{"formula": "orthorhombic FeSbO₄", "sg": "Cmmm", "case": "F(O) (next to 1 Fe and 2 Sb), 1 in 16", "xc": "HSEsol", "remark": "doubtful: the moment doesn't fit the electron count, so bands are partly filled on this k-mesh", "calculated widest DOS gap near the Fermi level EF [eV]": 2.045, "calculated occupied-unoccupied gap [eV]": 0.000, "net magnetic moment of the simulation cell (spin only) [Bohr magnetons]": 0.500, "maximum local spin moment [Bohr magnetons]": 4.251}
{"formula": "trigonal Cd₆SSe₃Te₂", "sg": "P3m1", "case": "neutral v(Te) (site 1 of 2), 36-atom cell", "xc": "HSE", "calculated widest DOS gap near the Fermi level EF [eV]": 0.941, "calculated occupied-unoccupied gap [eV]": 0.941}
{"formula": "triclinic Pb₅SnS₄Se₂", "sg": "P1", "case": "neutral v(Pb) (site 4 of 5), 36-atom cell", "xc": "optB86b-vdW", "calculated widest DOS gap near the Fermi level EF [eV]": 0.242, "calculated occupied-unoccupied gap [eV]": 0.000}
{"formula": "trigonal Al₃PAsSb", "sg": "P3m1", "xc": "HSE", "calculated widest DOS gap near the Fermi level EF [eV]": 1.196, "calculated occupied-unoccupied gap [eV]": 1.196}
{"formula": "orthorhombic SnGe₂N₄", "sg": "Imma", "case": "C(N) (next to 3 Ge and 1 Sn), 1 in 16", "xc": "HSE", "calculated widest DOS gap near the Fermi level EF [eV]": 0.767, "net magnetic moment of the simulation cell (spin only) [Bohr magnetons]": 1, "maximum local spin moment [Bohr magnetons]": 0.308}
{"formula": "hexagonal WS₂", "sg": "P6₃/mmc", "xc": "HSE", "remark": "doubtful: the step to a band edge, which was taken from another method's bands, may not hold here", "calculated widest DOS gap near the Fermi level EF [eV]": 1.477, "calculated occupied-unoccupied gap [eV]": 1.477, "lab value": "band gap 1.4 eV (layered van der Waals crystal, 300 K, ionic liquid-gated ambipolar transistor transfer curves)"}
{"formula": "Al2SeS", "case": "sheet", "xc": "GGA-PBEsol", "calculated widest DOS gap near the Fermi level EF [eV]": 1.994, "calculated occupied-unoccupied gap [eV]": 1.994}
{"formula": "rhombohedral LuIn₂GaO₆", "sg": "R3", "case": "neutral In(Ga), 40-atom cell", "xc": "HSEsol", "calculated widest DOS gap near the Fermi level EF [eV]": 3.386, "calculated occupied-unoccupied gap [eV]": 3.386}